{"formula": "lithium gold chloride LiAuCl₂", "sg": "R3̄m", "xc": "HSE06", "calculated smallest direct band-gap energy E_g,dir [eV]": 4.59}
{"formula": "Sr₂Sb₂O₂S₃", "sg": "C2/c", "measured": "Sr2Sb2O2S3 (P21/c): band gap 2.44 eV (powder, diffuse reflectance)", "xc": "HSE06", "calculated smallest direct band-gap energy E_g,dir [eV]": 2.69}
{"formula": "potassium barium telluride KBa₂Te₃", "sg": "C2/m", "xc": "HSE06", "calculated smallest direct band-gap energy E_g,dir [eV]": 1.95}
{"formula": "Gd₂NI₃", "sg": "C2/m", "xc": "r2SCAN+rVV10", "calculated smallest direct band-gap energy E_g,dir [eV]": 1.43}
{"formula": "CaNaBN₂", "sg": "Cmcm", "xc": "HSE06", "calculated smallest direct band-gap energy E_g,dir [eV]": 3.29, "theoretical density [g/cc]": 2.50}
{"formula": "AcOBr", "sg": "P4/nmm", "xc": "HSE06", "calculated smallest direct band-gap energy E_g,dir [eV]": 5.37}
{"formula": "HgReCl6", "sg": "R-3", "xc": "r2SCAN+rVV10", "calculated smallest direct band-gap energy E_g,dir [eV]": 0.92}
{"formula": "lithium barium strontium telluride Li₄BaSrTe₄", "sg": "P4/mmm", "xc": "HSEsol", "calculated smallest direct band-gap energy E_g,dir [eV]": 1.89, "theoretical density [g/cc]": 4.75, "energy relative to competing phases [meV atom⁻¹]": 61}